Simulation summary

Compound; Symmetry; Case; Theory; Volume [Å³/atom]; expt.
tetragonal hafnia; P42/nmc, tetragonal; -1% equibiaxial strain in (001); SCAN; 10.7; unstrained HfO2 (P21/c): volume 11.53 Å³/atom (diffraction)
LiBiHfTiO6; F-43m; at 9 GPa; r²SCAN; 11.9; -
rhombohedral IrCoSi4 (iridium cobalt silicide); R-3m, rhombohedral; pressurized to 1.5 GPa; CHGNet 0.3.0 (machine-learned potential); 13.9; -
tetragonal W-Ni-Cu-Al compound W2NiCuAl4; P4/mmm, tetragonal; -; PET-OMat-S (machine-learned potential); 14.3; -
MgCoO2; R-3m; -; PET-OMat-S (machine-learned potential); 9.7; -
Pb2HfTiO6; P4mm; -; LDA+U; 12.9; -
monoclinic InAg7S4 (indium silver sulfide); C2/m, monoclinic; -; LDA; 21.8; -
rhombohedral Cd3Be2S5 (cadmium beryllium sulfide); R3m, rhombohedral; -; PBE; 21.2; -
orthorhombic Ba-Sr-Bi compound Ba3SrBi2; Immm, orthorhombic; +0.75% equibiaxial strain in (010); PET-OMat-S (machine-learned potential); 45.8; -
monoclinic Sc2TaVAl2As2; Pm, monoclinic; -; PBEsol; 16.7; -
monoclinic TiPtIr2Si4 (titanium platinum iridium silicide); Pm, monoclinic; -; PBEsol; 14.8; -
ZrTiN2; P4/mmm; +2.25% biaxial strain in the (100) plane; MACE-MPA-0 (machine-learned potential); 11.4; -
Mg6PdSb; Amm2; -; PET-OMat-S (machine-learned potential); 21.3; -
Ta2W2Ge3Si5; Pm; -; r²SCAN; 14.5; -
tetragonal CdZnSe2 (cadmium zinc selenide); P-4m2, tetragonal; -; PBEsol; 25.1; -
RbFeCl3; P63/mmc; -; PBEsol; 24.2; -